* CsGaBr3 (C2/m): PBEsol (remark: without LO-TO splitting) top zone-centre optical mode 304 cm-1
* VRuNi2 (No. 123): HISS (remark: without LO-TO splitting) top zone-centre optical mode 286 cm-1
* AgCu2VSe4 (No. 111): PBEsol (remark: without LO-TO splitting) top zone-centre optical mode 338 cm-1
* SnGe5Se5Te (No. 156), under an applied pressure of 1.5 GPa: PBEsol (remark: without LO-TO splitting) top zone-centre optical mode 193 cm-1
* RhSn2 (I4/mcm), +3% biaxial strain in the (110) plane, other dimensions held: PBEsol (remark: without LO-TO splitting) top zone-centre optical mode 198 cm-1
* BaN6 (No. 70): SevenNet-0 (machine-learned potential) (remark: without LO-TO splitting) top zone-centre optical mode 2174 cm-1
* ZrSHCl (R3m), +2.4% uniaxial strain along [1-100], other dimensions held: rVV10 (remark: without LO-TO splitting) top zone-centre optical mode 1265 cm-1
* TaCu2Al (No. 123): LDA (remark: without LO-TO splitting) top zone-centre optical mode 302 cm-1
* SrPbSn2O6 (No. 146), +1.6% strain along the [0001] axis, no transverse cell relaxation: PBEsol (remark: without LO-TO splitting) top zone-centre optical mode 579 cm-1
* rhombohedral BaBiO3, shear strain of +1.12% between the [1-100] and [0001] directions: r²SCAN (remark: doubtful: the cells may differ in a second way, such as a distortion that only some of them made, so their differences needn't come from the stated change; without LO-TO splitting) top zone-centre optical mode 516 cm-1 [expt.: unstrained BaBiO3 (monoclinic distorted perovskite, C2/m): highest zone-centre phonon = 570 cm⁻¹ (Raman scattering)]
* PdNi2AgSn2 (No. 65), (100) biaxial strain, ε = +1.6%: PET-OMat-S (machine-learned potential) (remark: without LO-TO splitting) top zone-centre optical mode 225 cm-1
* CaCdSi (No. 194): PBEsol (remark: without LO-TO splitting) top zone-centre optical mode 293 cm-1
* MgHg5Se4Te2 (No. 156): PET-OMat-S (machine-learned potential) (remark: without LO-TO splitting) top zone-centre optical mode 232 cm-1
* In4PAs2Sb (No. 115): r²SCAN (remark: without LO-TO splitting) top zone-centre optical mode 294 cm-1
* TaPt (No. 51): MACE-MPA-0 (machine-learned potential) (remark: without LO-TO splitting) top zone-centre optical mode 143 cm-1
* Mg2ZrO4 (Imma): MACE-MPA-0 (machine-learned potential) (remark: without LO-TO splitting) top zone-centre optical mode 629 cm-1
* Ag2InSnSb2 (No. 160), -2.25% strain along the [0001] axis, no transverse cell relaxation: r²SCAN (remark: without LO-TO splitting) top zone-centre optical mode 146 cm-1
* tetragonal SrHfO3 (No. 140), (001) biaxial strain, ε = +2%: PBEsol (remark: without LO-TO splitting) top zone-centre optical mode 810 cm-1
* LaCoGa5 (P4/mmm): PBEsol (remark: without LO-TO splitting) top zone-centre optical mode 231 cm-1
* CaFe2Al3 (No. 123), shear strain of +1.12% between the [110] and [001] directions: MACE-MPA-0 (machine-learned potential) (remark: without LO-TO splitting) top zone-centre optical mode 279 cm-1
* Cd4HgSeTe4 (No. 82), -2.4% axial strain in the [110] direction: r²SCAN (remark: without LO-TO splitting) top zone-centre optical mode 173 cm-1
* Mg2Hg5S7 (No. 160): HSE06 (remark: without LO-TO splitting) top zone-centre optical mode 381 cm-1
* CaPtLi2 (No. 123): HSE06 (remark: without LO-TO splitting) top zone-centre optical mode 393 cm-1
* Ag3NbSe2Te2 (Cmm2): PBEsol (remark: without LO-TO splitting) top zone-centre optical mode 283 cm-1